Simulation summary

Calculations on LiCrV(PO4)2F2 [#1] with r2SCAN+U yield a mean atoms-in-molecules (AIM) basin volume for Li of 3.1 Å^3, a mean atoms-in-molecules (AIM) basin volume for Cr of 7.6 Å^3, a mean atoms-in-molecules (AIM) basin volume for V of 6.8 Å^3, a mean atoms-in-molecules (AIM) basin volume for P of 2.8 Å^3, a mean atoms-in-molecules (AIM) basin volume for O of 15.0 Å^3 and a mean atoms-in-molecules (AIM) basin volume for F of 12.8 Å^3. Calculations on K2LaNpO6 [#225] with r2SCAN shifted to the HSE06 gap yield a static index of refraction (electronic only) of 1.98, an optical dielectric constant of 3.93, a 589 nm refractive index of 2.05, a V-number of 20, a direct absorption onset at α = 1 μm⁻¹ of 4.13 eV and a calculated absorption onset energy minus bandgap of 0.97 eV. With HSE06, we obtain for Sr2ScAlO5 [Ima2] a calculated min. direct gap of 4.91 eV and a calculated band-gap energy (incl. SOC) of 4.91 eV. Calculations on K3ZnCl5 [#140] with r2SCAN+rVV10 yield an electric field gradient (EFG) V_zz at zinc nuclei of -1.36 ×10²¹ V/m², a Zn-site field-gradient asymmetry parameter of 0.00, a modulus of the zinc nuclear quadrupole coupling e²Qq/h of 4.00 MHz and a highest Zn NQR frequency of 1.20 MHz. With r2SCAN+rVV10, we obtain for (C4H4N2)(C6H2O4Cl2) [P-1] a N 2p electron count per atom (filled states) of 3.3, an occupied N 2p band centre relative to the VBM of -4.58 eV, a Cl 3p electron count per atom (filled states) of 5.0 and an occupied Cl 3p band centre relative to the VBM of -3.42 eV. Calculations on WNi4Pd3 [I4/mmm] with r²SCAN yield an enthalpy of formation of 0.0 eV per atom. Calculations on Tl3BiPa2O9 [#164] with r2SCAN shifted to the HSE06 gap yield a static index of refraction (electronic only) of 2.41, an optical dielectric constant of 5.80, a 589 nm refractive index of 2.71, an optical birefringence (λ → ∞) of 0.009, a Δn(589 nm) of 0.040 and a direct absorption onset at α = 1 μm⁻¹ of 2.12 eV. Calculations on C12H16F4O4 [#2] with r2SCAN+rVV10 yield a volume of 8 Å³ per atom. In the lab, it shows a volume of 9.14 Å³/atom (291 K, diffraction). With r²SCAN, we obtain for Sc2N [#186] an unscreened Drude plasma energy of 2.29 eV, a minimum Drude plasma frequency over polarization directions of 0.39 eV, a lowest plasmon energy of 12.76 eV, a solar absorptance of an opaque sample of 55 %, a T_lum (film thickness 10 nm) of 54 % and a hyperbolic spectral bandwidth Δ(ħω) of 0.00 eV. With r²SCAN, we obtain for Y3Ni6Ge2 [#229] a bulk modulus K of 122 GPa. Calculations on NbV4Mo3 [#47] with r²SCAN yield an interband part of Im ε(ω) at a photon energy of 3 eV of 23 and an interband part of Im ε(ω) at a photon energy of 5 eV of 15. With r2SCAN+rVV10, we obtain for CsCuZrTeSe2 [#63] an electric field gradient (EFG) V_zz at tellurium nuclei of 2.61 ×10²¹ V/m², a Te-site field-gradient asymmetry parameter of 0.01, an electric field gradient (EFG) V_zz at selenium nuclei of 7.14 ×10²¹ V/m² and a Se-site field-gradient asymmetry parameter of 0.58. Calculations on C16H14N4O3S [#2] with r2SCAN+rVV10 shifted to the HSE06 gap yield an index of refraction at 589 nm approximately perpendicular to the bc-plane of 1.60, a n(589 nm) at 42° from c of 1.94 and a 589 nm refractive index along an indicatrix axis inclined at 45° to b of 2.21. With r²SCAN, we obtain for Zr3Co2Au3 [#189] a maximum spin moment within an atomic sphere of 0.89 Bohr magnetons, a mean spin splitting ⟨ΔE_s⟩ of the filled bands (topmost 1 eV) of 0.013 eV, an average spin splitting within 1 eV above the conduction band minimum of 0.009 eV, a maximum current spin polarization of 0.0 % and an energy difference E_non-AM − E_AM between the most stable non-altermagnetic and altermagnetic orders of 4.6 meV per magnetic atom. Calculations on SrCa2InO [P4/mmm] with r2SCAN+rVV10 yield an electric field gradient (EFG) V_zz at strontium nuclei of -2.47 ×10²¹ V/m², a Sr-site field-gradient asymmetry parameter of 0.00, a modulus of the strontium nuclear quadrupole coupling e²Qq/h of 18.2 MHz, a highest Sr NQR frequency of 3.04 MHz, an electric field gradient (EFG) V_zz at calcium nuclei of -3.82 ×10²¹ V/m² and a Ca-site field-gradient asymmetry parameter of 0.23. Calculations on C7H5Cl2FN2O3 [#2] with r2SCAN+rVV10 yield an enthalpy of formation of -0.5 eV per atom. With r2SCAN+rVV10, we obtain for ZrTe6Cl6 [#57] an enthalpy of formation of -1.0 eV per atom. Calculations on Tl2CeU3O12 [#166] with r2SCAN shifted to the HSE06 gap yield a static index of refraction (electronic only) of 2.05, an optical dielectric constant of 4.19, a 589 nm refractive index of 2.13, an optical birefringence (λ → ∞) of 0.044, a Δn(589 nm) of 0.042 and a V-number of 17. With r²SCAN, we obtain for Ca3Pd4Ga2 [#12] an electric field gradient (EFG) V_zz at gallium nuclei of 9.25 ×10²¹ V/m², a Ga-site field-gradient asymmetry parameter of 0.21, a modulus of the gallium nuclear quadrupole coupling e²Qq/h of 38.2 MHz and a highest Ga NQR frequency of 19.3 MHz. With r²SCAN, we obtain for LaPd3P [#41] a mean atoms-in-molecules (AIM) basin volume for La of 20.8 Å^3, a mean atoms-in-molecules (AIM) basin volume for Pd of 19.3 Å^3 and a mean atoms-in-molecules (AIM) basin volume for P of 14.9 Å^3. Calculations on BaAg2SnF8 [P2/m] with r²SCAN yield a 46 component of the elastic stiffness tensor in Voigt notation of -3.1 GPa. Calculations on Na2ZnPH [#11] with r2SCAN shifted to the HSE06 gap yield a static index of refraction (electronic only) of 2.43, an optical dielectric constant of 5.92, a 589 nm refractive index of 2.65, an optical birefringence (λ → ∞) of 0.233, a Δn(589 nm) of 0.329 and a direct absorption onset at α = 1 μm⁻¹ of 2.73 eV. Calculations on Sr3PdIn2 [Pnma] with r²SCAN yield an enthalpy of formation of -0.5 eV per atom. Calculations on Cs3UCl7 [#8] with r2SCAN+U shifted to the HSE06 gap yield a direct absorption onset at α = 1 μm⁻¹ of 3.95 eV, a calculated absorption onset energy minus bandgap of 0.72 eV, a direct absorption onset at α = 10 μm⁻¹ of 5.34 eV, an α_direct at λ = 589 nm of 0.00 per μm and an ideal PCE at 0.5 μm absorber thickness (direct transitions only) of 0.4 %.